Crystal	Space group	System	Method	Remark	Result	expt.
tetragonal Al2GaInN4	I-42m, tetragonal	-1.2% (001) biaxial strain	r2SCAN	-	volume per atom 11.7 A^3/atom	-
Ti2Nb4CN5	P3m1	-	r2SCAN	-	calculated band gap 0.00 eV	-
hexagonal In3Mg3Ni2Ru	P-62m, hexagonal	-	optPBE-vdW	-	average DOS within approximately ±0.2 eV of the Fermi level 0.554 states/eV per atom	-
rhombohedral GeO6Y2Zn	R-3, rhombohedral	-	LAK	doubtful: it includes the strain energy of another functional's geometry	ΔH_f -2.83 eV atom⁻¹	-
tetragonal Al2CaTe4	P4/nbm, tetragonal	under biaxial strain of +1% in the (001) plane, other dimensions fixed	ωB97X	-	calculated lowest direct band-gap energy E_dir 6.194 eV	-
Pb2Nb2O7	C2/m	-	optPBE-vdW	doubtful: it relaxed to a cell whose proportions differ from the given one's by over 8%	ΔH_f -2.37 eV atom⁻¹	-
Cd2Zn3S5	Imm2	-	PBEsol	-	ΔH_f -0.75 eV atom⁻¹	-
tetragonal As2Ba2Mn3O2	I-4m2, tetragonal	-	r2SCAN	-	lattice parameter a 4.207 Å; cell parameter along the c axis 19.96 Å; mass density 5.838 g/cm^3; average nearest-neighbor distance ⟨d_NN⟩ 2.453 Å	-
monoclinic Mg4O3S2Sr	Cm, monoclinic	-	PBEsol	-	mean high-frequency relative permittivity 4.145; static refractive index n(0) averaged over directions 2.036	-
tetragonal Ga2Se2Te	I4_1md, tetragonal	-4.5% (110) biaxial strain	PBEsol+SOC	-	volume per atom 26.7 A^3/atom	unstrained Ga2Se2Te (I41md): volume 28.26 Å³/atom (diffraction)
trigonal CN3NbTa3	P3m1, trigonal	-	PBEsol	-	bulk modulus B 340 GPa	-
tetragonal F4KSc	P4/mmm, tetragonal	-	SevenNet-0 (machine-learned potential)	-	ΔH_f -3.49 eV atom⁻¹	-